crystal, space group, method, volume [Å³ per atom], experiment
potassium dichloroiodate(I) (KICl2), "P63/mmc, no. 194", r2SCAN meta-GGA, 40.6, KICl2 (P21/c): volume = 33.47 Å³/atom (diffraction)
Li2B3N3I2, P321, rev-vdW-DF2, 17.9, -